formula & symmetry & functional & formation enthalpy [eV atom⁻¹] & observed \\
\hline
LiMoN2 & R3m & r²SCAN & -0.6 & LiMoN2 (R3): formation enthalpy -390 kJ/mol (high-temperature calorimetry) \\
Sc$_6$RuBi$_2$ intermetallic & P$\bar{6}$2m & r²SCAN & -0.6 & - \\
Y4BeBr5 & C2/m & r2SCAN+rVV10 & -1.5 & - \\
ordered Hf$_{0.8}$Ti$_{0.2}$N & C2/m & r²SCAN & -1.9 & - \\
SnSb$_2$Te$_4$ & R$\bar{3}$m & vdW-DF-cx & -0.2 & formation enthalpy -143.6 kJ/mol (powder, 298 K, EMF of concentration cells) \\
Ti$_2$Co$_{12}$P$_7$ (titanium cobalt phosphide) & P$\bar{6}$ & r²SCAN & -0.7 & - \\
KBa$_2$As$_5$ (potassium barium arsenide) & Cmc2$_1$ & r2SCAN+rVV10 & -0.9 & - \\
Ba2NiWO6 & Fm-3m & HSE & -2.5 & - \\
La$_7$Ag$_8$RhO$_{16}$ (lanthanum silver rhodium oxide) & R$\bar{3}$m & B3LYP & -2.2 & - \\
DyRh2P2 & P4/nmm & r²SCAN & -1.2 & - \\
Ca$_3$NiPd intermetallic & P2$_1$/m & r²SCAN & -0.3 & - \\
Zr$_2$Pd$_9$Hg intermetallic & P4/mmm & r²SCAN & -0.7 & - \\